DFT results

We ran MACE-MPA-0 (machine-learned potential) on wurtzite Si$_{0.5}$Ge$_{0.5}$ (P6$_{3}$mc, no. 186) and found that its shear modulus (VRH average) is 46.44 GPa, its modulus of elasticity (Hill average) is 116.0 GPa and its ΔE (vs. Imm2 phase) is 11.39 meV per atom.
When ordered W$_{0.25}$Mo$_{0.75}$N (Fmm2, no. 42) is calculated with MACE-MPA-0 (machine-learned potential), the shear modulus (VRH average) is 214.4 GPa, the modulus of elasticity (Hill average) is 549.8 GPa, the largest normal-mode wavenumber at the simulation cell's Brillouin-zone center is 657.9 cm-1, the relative energy vs. C2/m ordering is 2.209 meV per atom, the Poisson's ratio ν$_{H}$ in the Hill approximation is 0.282 and the longitudinal sound velocity v$_{l}$ (polycrystalline) is 8.002 km/s.
When cubic ZnTe is calculated with GGA-PBE, the shear modulus (VRH average) is 22.21 GPa, the modulus of elasticity (Hill average) is 56.91 GPa, the elastic stiffness constant C$_{11}$ is 62.82 GPa, the elastic stiffness constant C$_{12}$ is 33.56 GPa and the elastic stiffness constant C$_{44}$ is 29.38 GPa. In the lab, ZnTe (F-43m) shows a shear modulus of 23.5 GPa, a Young's modulus of 61.1 GPa, a C11 of 72.2 GPa (cubic), a C12 of 40.7 GPa (cubic) and a C44 of 31.2 GPa (cubic).
When AlBP$_{2}$ (P$\bar{6}$m2, no. 187) is calculated with PET-OMat-S+D3(BJ) (machine-learned potential), the shear modulus (VRH average) is 12.40 GPa, the modulus of elasticity (Hill average) is 34.26 GPa, the elastic stiffness constant C$_{11}$ is 209.7 GPa, the elastic stiffness constant C$_{12}$ is 164.0 GPa, the elastic stiffness constant C$_{13}$ is 8.60 GPa and the elastic stiffness constant C$_{33}$ is 9.05 GPa.
We ran GGA-PBE on Ru2AsSi (Fm-3m) and found that its shear modulus (VRH average) is 94.59 GPa, its modulus of elasticity (Hill average) is 248.7 GPa, its elastic stiffness constant C$_{11}$ is 338.3 GPa, its elastic stiffness constant C$_{12}$ is 165.8 GPa, its elastic stiffness constant C$_{44}$ is 100.6 GPa and its orientationally averaged unscreened plasma frequency is 6.069 eV.
We ran PET-OMAD-S (machine-learned potential) on Ru$_{3}$O (P$\bar{3}$1c, no. 163) and found that its shear modulus (VRH average) is 125.2 GPa, its modulus of elasticity (Hill average) is 325.6 GPa, its elastic stiffness constant C$_{11}$ is 533.7 GPa, its elastic stiffness constant C$_{12}$ is 191.6 GPa, its elastic stiffness constant C$_{13}$ is 156.6 GPa and its elastic stiffness constant C$_{33}$ is 404.6 GPa.
When HfZr2N3 (P2/m) is calculated with SevenNet-0 (machine-learned potential), the shear modulus (VRH average) is 98.41 GPa, the modulus of elasticity (Hill average) is 262.9 GPa, the Poisson's ratio ν$_{H}$ in the Hill approximation is 0.336, the longitudinal sound velocity v$_{l}$ (polycrystalline) is 6.573 km/s, the shear sound speed (polycrystalline) is 3.268 km/s and the elastic Debye temperature θ$_{D}$ is 475.5 K.
When Zn$_{2}$CuO$_{3}$ (Cm, no. 8) is calculated with MACE-MPA-0 (machine-learned potential), the shear modulus (VRH average) is 28.27 GPa and the modulus of elasticity (Hill average) is 78.78 GPa.
When InLuN$_{2}$ (P3m1, no. 156) is calculated with PET-OMAD-S (machine-learned potential), the shear modulus (VRH average) is 41.31 GPa, the modulus of elasticity (Hill average) is 110.5 GPa, the elastic stiffness constant C$_{11}$ is 172.6 GPa, the elastic stiffness constant C$_{12}$ is 74.31 GPa, the elastic stiffness constant C$_{13}$ is 93.79 GPa and the elastic stiffness constant C$_{33}$ is 155.4 GPa.
When cubic SrSnO3 (Pm-3m) is calculated with GGA-PBE, the shear modulus (VRH average) is 87.69 GPa, the modulus of elasticity (Hill average) is 218.1 GPa, the elastic stiffness constant C$_{11}$ is 275.1 GPa, the elastic stiffness constant C$_{12}$ is 75.06 GPa and the elastic stiffness constant C$_{44}$ is 80.31 GPa.
When ordered Ta$_{0.2}$Nb$_{0.8}$C (P$\bar{6}$m2, no. 187) is calculated with PET-OMAD-S (machine-learned potential), the shear modulus (VRH average) is 114.8 GPa, the modulus of elasticity (Hill average) is 300.5 GPa, the elastic stiffness constant C$_{11}$ is 428.3 GPa, the elastic stiffness constant C$_{12}$ is 148.7 GPa, the elastic stiffness constant C$_{13}$ is 158.2 GPa and the elastic stiffness constant C$_{33}$ is 606.7 GPa.
We ran SevenNet-l3i5 (machine-learned potential) on Ga2Ir (P4/mmm) and found that its shear modulus (VRH average) is 26.56 GPa, its modulus of elasticity (Hill average) is 74.93 GPa, its elastic stiffness constant C$_{11}$ is 226.7 GPa, its elastic stiffness constant C$_{12}$ is 65.11 GPa, its elastic stiffness constant C$_{13}$ is 104.8 GPa and its elastic stiffness constant C$_{33}$ is 271.2 GPa.
We ran GGA-PBEsol on FeBiSr$_{2}$O$_{6}$ (Fm$\bar{3}$m, no. 225) (remark: not the ground state; doubtful) and found that its shear modulus (VRH average) is 29.84 GPa, its modulus of elasticity (Hill average) is 83.15 GPa, its elastic stiffness constant C$_{11}$ is 256.9 GPa, its elastic stiffness constant C$_{12}$ is 66.08 GPa, its elastic stiffness constant C$_{44}$ is 9.97 GPa and its Poisson's ratio ν$_{H}$ in the Hill approximation is 0.393.
We ran DFT-LDA on Zn5S2Se2Te (I-4m2) and found that its shear modulus (VRH average) is 31.88 GPa, its modulus of elasticity (Hill average) is 83.48 GPa, its elastic stiffness constant C$_{11}$ is 125.7 GPa, its elastic stiffness constant C$_{12}$ is 36.01 GPa and its elastic stiffness constant C$_{13}$ is 59.31 GPa.
We ran SevenNet-0 (machine-learned potential) on Au$_{4}$Zr$_{3}$ (R$\bar{3}$, no. 148) and found that its shear modulus (VRH average) is 17.62 GPa, its modulus of elasticity (Hill average) is 50.72 GPa, its elastic stiffness constant C$_{11}$ is 166.4 GPa, its elastic stiffness constant C$_{12}$ is 137.3 GPa, its elastic stiffness constant C$_{13}$ is 118.1 GPa and its elastic stiffness constant C$_{33}$ is 169.8 GPa.
When Zn$_{4}$HfSrSb$_{4}$ (P2/m, no. 10) is calculated with MACE-MPA-0 (machine-learned potential) (remark: doubtful: it relaxed to a cell whose proportions differ from the given one's by over 8%), the shear modulus (VRH average) is 17.96 GPa, the modulus of elasticity (Hill average) is 47.72 GPa, the Poisson's ratio ν$_{H}$ in the Hill approximation is 0.329, the longitudinal sound velocity v$_{l}$ (polycrystalline) is 3.199 km/s, the shear sound speed (polycrystalline) is 1.616 km/s and the elastic Debye temperature θ$_{D}$ is 185.7 K.
We ran SevenNet-0 (machine-learned potential) on Al$_{2}$GaP$_{3}$ (P3m1, no. 156) and found that its shear modulus (VRH average) is 29.62 GPa, its modulus of elasticity (Hill average) is 79.09 GPa, its elastic stiffness constant C$_{11}$ is 124.6 GPa, its elastic stiffness constant C$_{12}$ is 60.76 GPa, its elastic stiffness constant C$_{13}$ is 54.95 GPa and its elastic stiffness constant C$_{33}$ is 128.9 GPa.
When TiRuHfN$_{3}$ (Imm2, no. 44) is calculated with SevenNet-0 (machine-learned potential), the shear modulus (VRH average) is 53.99 GPa, the modulus of elasticity (Hill average) is 150.3 GPa, the Poisson's ratio ν$_{H}$ in the Hill approximation is 0.392, the longitudinal sound velocity v$_{l}$ (polycrystalline) is 5.700 km/s, the shear sound speed (polycrystalline) is 2.402 km/s and the elastic Debye temperature θ$_{D}$ is 364.4 K.
When HfAl$_{2}$BaO$_{6}$ (P4/mmm, no. 123) is calculated with MACE-MPA-0 (machine-learned potential), the shear modulus (VRH average) is 89.83 GPa, the modulus of elasticity (Hill average) is 231.0 GPa, the elastic stiffness constant C$_{11}$ is 274.2 GPa, the elastic stiffness constant C$_{12}$ is 174.1 GPa, the elastic stiffness constant C$_{13}$ is 106.7 GPa and the elastic stiffness constant C$_{33}$ is 298.6 GPa.
When Sn$_{2}$GeSiO$_{8}$ (C2, no. 5) is calculated with SevenNet-0 (machine-learned potential), the shear modulus (VRH average) is 15.12 GPa, the modulus of elasticity (Hill average) is 30.65 GPa, the Poisson's ratio ν$_{H}$ in the Hill approximation is 0.013, the longitudinal sound velocity v$_{l}$ (polycrystalline) is 2.897 km/s, the shear sound speed (polycrystalline) is 2.034 km/s and the elastic Debye temperature θ$_{D}$ is 252.4 K.
We ran EDIP (force field) on hexagonal diamond Si (P63/mmc) and found that its shear modulus (VRH average) is 64.44 GPa, its modulus of elasticity (Hill average) is 159.3 GPa, its ΔE vs. the cubic diamond phase is 0.000 meV per atom, its Poisson's ratio ν$_{H}$ in the Hill approximation is 0.236, its Vickers hardness (empirical model) is 9.730 GPa and its longitudinal sound velocity v$_{l}$ (polycrystalline) is 8.946 km/s. In the lab, Si (Fd-3m) shows a shear modulus of 65 GPa, a Young's modulus of 165 GPa, a Poisson's ratio of 0.22 (298 K), a Vickers hardness of 12 GPa and a longitudinal speed of sound of 8.95 km/s (298 K, isotropic average from elastic moduli).
When Ta$_{2}$LiKO$_{6}$ (Cmmm, no. 65) is calculated with MACE-MPA-0+D3(BJ) (machine-learned potential), the shear modulus (VRH average) is 102.2 GPa, the modulus of elasticity (Hill average) is 245.3 GPa, the Poisson's ratio ν$_{H}$ in the Hill approximation is 0.200, the longitudinal sound velocity v$_{l}$ (polycrystalline) is 6.364 km/s, the shear sound speed (polycrystalline) is 3.897 km/s and the elastic Debye temperature θ$_{D}$ is 553.0 K.
When AlIn$_{5}$P$_{4}$As$_{2}$ (Cm, no. 8) is calculated with PET-MAD-S 1.6 (machine-learned potential), the shear modulus (VRH average) is 30.11 GPa and the modulus of elasticity (Hill average) is 78.00 GPa.
We ran SevenNet-0 (machine-learned potential) on Hf2N2O (I4/mmm) and found that its shear modulus (VRH average) is 26.30 GPa, its modulus of elasticity (Hill average) is 74.02 GPa, its Poisson's ratio ν$_{H}$ in the Hill approximation is 0.407, its longitudinal sound velocity v$_{l}$ (polycrystalline) is 4.685 km/s, its shear sound speed (polycrystalline) is 1.855 km/s and its elastic Debye temperature θ$_{D}$ is 241.4 K.
When ordered Cd$_{0.75}$Zn$_{0.25}$S (P$\bar{4}$3m, no. 215) is calculated with Stillinger-Weber (force field), the shear modulus (VRH average) is 38.56 GPa, the modulus of elasticity (Hill average) is 96.48 GPa, the elastic stiffness constant C$_{11}$ is 107.7 GPa, the elastic stiffness constant C$_{12}$ is 43.07 GPa, the elastic stiffness constant C$_{44}$ is 43.40 GPa and the Poisson's ratio ν$_{H}$ in the Hill approximation is 0.251.
We ran PET-OMAD-S (machine-learned potential) on VWN (P4/nmm) and found that its shear modulus (VRH average) is 135.0 GPa, its modulus of elasticity (Hill average) is 352.5 GPa, its elastic stiffness constant C$_{11}$ is 474.3 GPa, its elastic stiffness constant C$_{12}$ is 345.0 GPa, its elastic stiffness constant C$_{13}$ is 147.9 GPa and its elastic stiffness constant C$_{33}$ is 514.1 GPa.
When TlAgSe (Pnma, no. 62) (in the AgTlTe lattice) is calculated with GGA-PBEsol, the shear modulus (VRH average) is 13.17 GPa, the modulus of elasticity (Hill average) is 34.11 GPa, the Poisson's ratio ν$_{H}$ in the Hill approximation is 0.295, the longitudinal sound velocity v$_{l}$ (polycrystalline) is 2.368 km/s, the shear sound speed (polycrystalline) is 1.277 km/s and the elastic Debye temperature θ$_{D}$ is 141.8 K.
We ran GGA-PBEsol on BaBrI (F-43m) (at 4 GPa) and found that its shear modulus (VRH average) is 7.43 GPa, its modulus of elasticity (Hill average) is 21.04 GPa, its elastic stiffness constant C$_{11}$ is 63.84 GPa, its elastic stiffness constant C$_{12}$ is 30.75 GPa and its elastic stiffness constant C$_{44}$ is 4.05 GPa.
We ran GGA-PBEsol on TaB$_{2}$ (P6$_{3}$/mmc, no. 194) and found that its shear modulus (VRH average) is 243.8 GPa, its modulus of elasticity (Hill average) is 574.3 GPa, its elastic stiffness constant C$_{11}$ is 583.6 GPa, its elastic stiffness constant C$_{12}$ is 130.2 GPa, its elastic stiffness constant C$_{13}$ is 147.1 GPa and its elastic stiffness constant C$_{33}$ is 664.5 GPa. When TaB2 (P6/mmm) is measured, the shear modulus is 228 GPa (powder) and the Young's modulus is 550 GPa.
When PdPt3O3Te (Pm) is calculated with GGA-PBEsol, the shear modulus (VRH average) is 15.12 GPa and the modulus of elasticity (Hill average) is 43.71 GPa.
We ran rigid-ion Morse (force field) on TiSn$_{2}$SiO$_{8}$ (Cmm2, no. 35) and found that its shear modulus (VRH average) is 129.5 GPa and its modulus of elasticity (Hill average) is 328.3 GPa.
We ran GGA-PBEsol on HgS (P6$_{3}$mc, no. 186) (initial structure: P63mc, variant 2) and found that its shear modulus (VRH average) is 15.70 GPa, its modulus of elasticity (Hill average) is 43.32 GPa, its elastic stiffness constant C$_{11}$ is 82.96 GPa, its elastic stiffness constant C$_{12}$ is 53.21 GPa, its elastic stiffness constant C$_{13}$ is 43.70 GPa and its elastic stiffness constant C$_{33}$ is 91.85 GPa.